Computed values

[HSE06] cadmium dolomite (Mg₀.₅Cd₀.₅CO₃), uniaxial strain ε = -1.5% along [112̄0] (remark: doubtful): directional harmonic mean hole mass ⟨1/mh*⟩⁻¹ = 2.630 m_e
[HSE06] C₁₀H₈Br₂F₂N₂Pd [P1̄], at a pressure of 1 GPa (remark: doubtful): directional harmonic mean hole mass ⟨1/mh*⟩⁻¹ = 1.825 m_e
[vdW-DF] YCrO3 [Pnma] (remark: not the ground state): directional harmonic mean hole mass ⟨1/mh*⟩⁻¹ = 2.470 m_e, largest local magnetic moment (spin contribution) = 2.738 Bohr magnetons; vs observed: ordered moment = 2.45 μB (orthorhombic perovskite, for Cr, 12 K, neutron powder diffraction)
[GLLB-SC] Ga₂AlP₃ [Cm], at a pressure of 4 GPa: directional harmonic mean hole mass ⟨1/mh*⟩⁻¹ = 0.368 m_e
[GLLB-SC] Sr₂PbS₃ [Immm]: directional harmonic mean hole mass ⟨1/mh*⟩⁻¹ = 0.516 m_e
[GGA-PBEsol] AgCd₂GaS₄ [Pmn2₁], -3% (001) biaxial strain: directional harmonic mean hole mass ⟨1/mh*⟩⁻¹ = 0.372 m_e, energy relative to the unstrained structure = 13.90 meV per atom, mean in-plane normal stress in the tension-positive convention = -3.109 GPa
[GGA-PBEsol] Li₂CrBr₄ [C2/m]: directional harmonic mean hole mass ⟨1/mh*⟩⁻¹ = 3.208 m_e, largest local magnetic moment (spin contribution) = 3.390 Bohr magnetons
[LDA] Li3VO4 [P2/c]: directional harmonic mean hole mass ⟨1/mh*⟩⁻¹ = 1.372 m_e
[GGA-PBEsol] 15R-ZnS, +1.5% (0001) biaxial strain: directional harmonic mean hole mass ⟨1/mh*⟩⁻¹ = 0.386 m_e, energy relative to the unstrained structure = 3.859 meV per atom, mean in-plane normal stress in the tension-positive convention = 2.252 GPa; vs observed: unstrained ZnS (phase not stated): hole mass = 0.57 m_e (average weighted mass)
[GGA-PBEsol] ZnWO₄ [P2/c] (remark: doubtful): directional harmonic mean hole mass ⟨1/mh*⟩⁻¹ = 1.069 m_e
[GLLB-SC] C₂HgN₂Se₂ [C2/m], at a pressure of 0.5 GPa: directional harmonic mean hole mass ⟨1/mh*⟩⁻¹ = 1.134 m_e
[GFN1-xTB (tight binding)] Ag5FI4 [I4/mmm] (remark: doubtful): directional harmonic mean hole mass ⟨1/mh*⟩⁻¹ = 0.702 m_e